Computed values

Crystal & Symmetry & System & Method & Remark & Result & experiment \\
\hline
PbCs$_{2}$O$_{3}$ & Cmcm & - & HSE06@PBE & - & calculated E$_{g}$^dir 2.972 eV & - \\
GeSi2 & Cm & +1% uniaxial strain along [100] & PBE & - & calculated bandgap energy 0.52 eV & - \\
As$_{3}$Ga$_{3}$N$_{4}$Sb$_{2}$ & P3m1 & - & rVV10 & - & ρ 5.572 g/cm3; average nearest-neighbor distance ⟨d$_{NN}$⟩ 2.209 Å; cell parameter a 3.215 Å; lattice parameter c 24.42 Å; average distance from the As site to its first coordination shell 2.801 Å & - \\
CsCl-type OsHf & - & +2% (111) biaxial strain, out-of-plane dimension fixed & PBE & - & density of states within about 0.2 eV of the Fermi energy 0.137 states/eV per atom; E$_{strain}$ 21.26 meV atom⁻¹; average in-plane stress (tensile positive) 9.521 GPa & - \\
MnCdTe$_{2}$ & Cmmm & +2% (100) biaxial strain, out-of-plane dimension fixed & PBE & - & magnetic moment 0.00 μB per atom & - \\
GeHfO$_{4}$ & P6$_{3}$mc & - & r²SCAN & doubtful & hole conductivity effective mass (directional harmonic mean) 3.025 m₀ & - \\
Cr$_{5}$W$_{2}$N$_{7}$ & P-6m2 & - & PBEsol & - & density of states within about 0.4 eV of the Fermi energy 0.733 states/eV per atom & - \\
PdTeSe & P2$_{1}$/c & [001] axis strained uniaxially by +0.8% & PBE & - & average volume per atom 23.2 Å³ per atom & - \\
ZrSi & Cmmm & - & PBEsol & - & average volume per atom 17.5 Å³ per atom & ZrSi (Cmcm): volume = 17.49 Å³/atom (diffraction) \\
CuMgF$_{4}$ & Cmmm & - & revTPSS & - & density of states within about 0.2 eV of the Fermi energy 0.500 states/eV per atom; spin polarisation near the Fermi level -100 %; highest spin moment of any atom 0.769 Bohr magnetons & - \\
GeSb$_{2}$Te$_{4}$ & R3m & - & r2SCAN+rVV10 & - & lowest ω$_{opt}$(Γ) (< 0 if imaginary) 34.00 cm⁻¹ & - \\
6H-FeRu$_{2}$Ba$_{3}$O$_{9}$ & - & - & PBE+U & - & formation energy from the elements -2.30 eV/atom & - \\
PdNi7 & P2/m & - & PBEsol & - & magnetic moment 0.59 μB per atom & - \\
FeMnO$_{3}$ & R3c & - & PBEsol & - & average volume per atom 9.5 Å³ per atom & - \\
Mo$_{5}$Hf$_{2}$N$_{7}$ & C2/m & - & RPBE & doubtful: it includes the strain energy of another functional's geometry & formation energy from the elements -0.39 eV/atom & - \\
NaHF$_{2}$ & R-3m & uniaxial ε_[0001] = -3.6%, ε$_{⊥}$ = 0 & PBE+D3(BJ) & doubtful & lowest ω$_{opt}$(Γ) (< 0 if imaginary) 167.1 cm⁻¹ & - \\
Ti$_{2}$CN & R-3m & - & WC & - & density of states within about 0.2 eV of the Fermi energy 0.335 states/eV per atom; avg. Fermi velocity v$_{F}$ 5.930 10⁵ m/s & - \\
MnSe & P6$_{3}$/mmc & under an applied pressure of 4 GPa & PET-OMat-S (machine-learned potential) & not the ground state; without LO-TO splitting & ω$_{max}$(Γ) 211 cm⁻¹ & - \\
In$_{6}$PAs$_{3}$Sb$_{2}$ & Cm & - & r2SCAN+D3(BJ)-ATM & - & density of states within about 0.4 eV of the Fermi energy 0.328 states/eV per atom & - \\
SrBaO2 & R-3m & at 4 GPa & PET-MAD-S 1.6 (machine-learned potential) & - & single-crystal elastic constant C44 60.48 GPa & - \\
A15 AlMo$_{3}$ & Pm-3n & under biaxial strain of +1.2% in the (001) plane & PBEsol & - & average volume per atom 15.2 Å³ per atom & - \\
BiSnMn$_{6}$ & P-6m2 & under biaxial strain of -3% in the (11-20) plane & PBE & - & highest spin moment of any atom 1.735 Bohr magnetons; E$_{strain}$ 21.46 meV atom⁻¹; average in-plane stress (tensile positive) -8.368 GPa & - \\
Nb$_{2}$Si$_{3}$C$_{5}$ & R3m & [0001] axis strained uniaxially by +1% & PET-OMAD-S (machine-learned potential) & - & average volume per atom 11.9 Å³ per atom & - \\
Cr$_{2}$LaKO$_{6}$ & P4/mmm & under an applied pressure of 8 GPa & r²SCAN & - & average volume per atom 10.8 Å³ per atom & - \\